Computed values

1. MgSrBa2S4 (P2/m, #10): LDA volume 26.2 Å³/atom
2. NiVBaAs2 (I-4m2, #119), moments aligned in the same direction: PBEsol volume 20.3 Å³/atom
3. B2PAs (P3m1, #156), biaxial ε∥ = -1.2%, (0001) plane: SCAN volume 12.3 Å³/atom
4. SrN6 (Fddd): SCAN+rVV10 volume 14.5 Å³/atom
5. WTa6Si (Pm-3, #200): PBEsol volume 16.9 Å³/atom
6. TlInF6 (R-3, #148): r²SCAN volume 15.0 Å³/atom
7. VTe (Cmcm, #63): AM05 volume 21.2 Å³/atom; vs expt.: VTe (P63/mmc): volume 20.61 Å³/atom (diffraction)
8. SnHfBa3O7 (I4mm, #107): PBEsol volume 15.4 Å³/atom
9. MnHg2PN4 (Fmm2, #42): r²SCAN volume 12.9 Å³/atom
10. AlCu4Ti5 (P4/mmm, #123): r²SCAN+rVV10 volume 14.4 Å³/atom
11. CoTiY2Si2 (P-4m2, #115): PET-OMat-S (machine-learned potential) volume 18.9 Å³/atom
12. GaCo4 (I4/m, #87): MACE-MPA-0 (machine-learned potential) volume 11.5 Å³/atom
13. TaSi2C3 (P3m1, #156): rev-vdW-DF2 volume 11.0 Å³/atom
14. Ni9CoFeMn (P4mm, #99): PET-OMat-S (machine-learned potential) volume 11.0 Å³/atom
15. ordered EuS0.5Te0.5 (P4/mmm, #123), ε_[100] = +1%, uniaxial: SevenNet-l3i5 (machine-learned potential) volume 31.0 Å³/atom
16. W2Ba4SO7 (C2/m, #12): PBEsol volume 16.4 Å³/atom